How well do first-principles methods describe C14H8Se2 (Pbca)?

Volume: experiment: 11.95 Å³/atom (293 K, diffraction) | calculated: r²SCAN+rVV10 11.26 Å³/atom; HSE06+D3 11.88 Å³/atom; rVV10 11.27 Å³/atom; PET-OMat-S+D3(BJ) (machine-learned potential) 11.45 Å³/atom; r²SCAN+D3(BJ) 11.3 Å³/atom